Computed values

ordered In₀.₇₅Ga₀.₂₅As (Pmm2) by HISS => calculated min. direct gap 0.936 eV [experiment: In0.75Ga0.25As (alloy, F-43m): band gap = 0.57 eV (13 K, photoluminescence)]
elpasolite Cs2LiYCl6 (Fm-3m) by GW (G0W0 from PBE) => calculated min. direct gap 7.740 eV [experiment: band gap = 7.5 eV (estimate from optical spectroscopy)]